Simulation summary

formula; symmetry; method; remark; atomic volume [A^3/atom]; measured
Co₄V₂SiGe₃; Amm2, orthorhombic; r2SCAN; -; 13.5; -
titanite-type CaAlSiO₄F; -; r2SCAN; -; 10.8; volume 10.76 Å³/atom (diffraction)
AgBGeO₄; I4̄, tetragonal; r2SCAN; -; 12.0; -
Sr5Ca; P-62m; HSE06; -; 55.2; -
ZrTe₃; P2₁/m, monoclinic; r2SCAN+D3(BJ); -; 29.4; volume 28.95 Å³/atom (293 K, diffraction)
1T-NbS₂; -; rVV10; -; 19.9; -
CaY2O2; I4/mmm; PBEsol; -; 25.4; -
BaIrRhCu; R3m; r2SCAN; -; 22.7; -
MnFe₃Co; Cm, monoclinic; r2SCAN; doubtful; 12.1; -
WNi₂Si₃; Pmc2₁, orthorhombic; PET-OMat-S (machine-learned potential); -; 13.0; -
KGeNO; Pca2₁, orthorhombic; PET-OMat-S (machine-learned potential); -; 15.7; -
Ti6C2N; P42/mnm; MACE-MPA-0 (machine-learned potential); -; 12.8; -
Bi2MoO6; C2/m; r2SCAN; -; 13.8; Bi2MoO6 (Pca21): volume 13.59 Å³/atom (diffraction)
Au₆Ag₅Ge; C2/m, monoclinic; MACE-MPA-0 (machine-learned potential); -; 18.0; -
Ti6Al2PN; C2/m; BEEF-vdW; -; 15.4; -
CrFeSb₄; P2/m, monoclinic; r2SCAN; -; 22.1; -
LaYCu₄Si₄; Cmmm, orthorhombic; HSE06; -; 16.5; -
In₂Al₂PSb₃; Cmm2, orthorhombic; r2SCAN; -; 29.6; -
PdCo2Ta4Se12; C2/m; PET-OMat-S+D3(BJ) (machine-learned potential); -; 20.6; -
Hf₃Zr₃Ir₄Cu₂; C2/m, monoclinic; r2SCAN; -; 17.4; -
Cd5Se3Te2; Imm2; Stillinger-Weber (force field); -; 30.1; -
CdSn₅Te₆; C2/m, monoclinic; r2SCAN; -; 31.6; -
Ti₄SnBiN₂; P6̄m2, hexagonal; PBEsol; -; 14.6; -
rocksalt CaSe; Fm3̄m, cubic; LDA; -; 24.4; -
V₃C; Pnma, orthorhombic; HSE06; -; 10.7; -
YAu; P2₁/m, monoclinic; PBEsol; -; 23.0; YAu (Pm-3m): volume 22.54 Å³/atom (diffraction)
Hf₄TaNb₃N₄; I4mm, tetragonal; SG4; -; 13.8; -
ScTe₃; P2₁/m, monoclinic; r2SCAN+D3(BJ); -; 27.9; -
Sc₂AsSb; R3̄m, rhombohedral; PBEsol; -; 22.0; -
AgAuInBSe₄; I4̄, tetragonal; PET-OMat-S (machine-learned potential); -; 24.0; -
Zr₆PdSe₂; P6̄2m, hexagonal; PBEsol; -; 19.5; -
RuAgAuO5; Imm2; MACE-MPA-0+D3(BJ) (machine-learned potential); -; 14.7; -